Computed values

Calculations on RuHfSr2O6 [No. 123] with r²SCAN yield an electronic DOS in a window of about ±0.2 eV centered on the Fermi energy of 0.193 states/eV per atom and a maximum atom-resolved spin moment of 1.143 Bohr magnetons.
Calculations on Cd6S3Se2Te [No. 8] with PET-MAD-S 1.6+D3(BJ) (machine-learned potential) yield a min. optical phonon freq. at Γ (imag. as negative) of 25.85 cm-1.
As measured, AuZn (Pm-3m) at ambient pressure has a volume of 15.48 Å³/atom (diffraction). Calculations on B2 AuZn [Pm-3m] (at 8 GPa) with r²SCAN yield a mean atomic volume of 14.9 Å³/atom.
In experiments on unstrained Mn2P2O7 (C2/m), the volume is 11.45 Å³/atom (diffraction). With MACE-MPA-0 (machine-learned potential), we obtain for Mn2P2O7 [No. 14] (+0.8% biaxial strain in the (001) plane) (remark: not the ground state) a mean atomic volume of 12.0 Å³/atom.
Calculations on Co3Ge2 [No. 187] with GGA-PBEsol yield an electronic DOS in a window of about ±0.2 eV centered on the Fermi energy of 0.935 states/eV per atom, a spin polarisation in the vicinity of the Fermi level of -30.75 %, a G_H of 74.15 GPa, a VRH Young's modulus of 196.8 GPa, an elastic modulus C11 of 295.1 GPa and an elastic modulus C12 of 169.4 GPa.
With PET-MAD-S 1.6 (machine-learned potential), we obtain for Hg6S5Se [No. 156] an elastic modulus C44 of 10.34 GPa, a VRH Poisson's ratio of 0.389, a polycrystalline longitudinal elastic wave velocity v_l of 3.041 km s⁻¹, a polycrystalline shear wave velocity of 1.295 km s⁻¹ and a Debye temperature from elastic wave velocities of 145.7 K.
With GGA-PBE, we obtain for Cr6FeNi [Pm-3] a magnetic moment per atom of 0.26 μB/atom.
When TiO2 (P42/mnm) is measured, the formation enthalpy is -943.9 kJ/mol, or -3.261 eV/atom (298 K, CODATA review of thermochemical data). With GGA-PBE, we obtain for rutile TiO2 [No. 136] a formation energy from the elements of -3.03 eV per atom.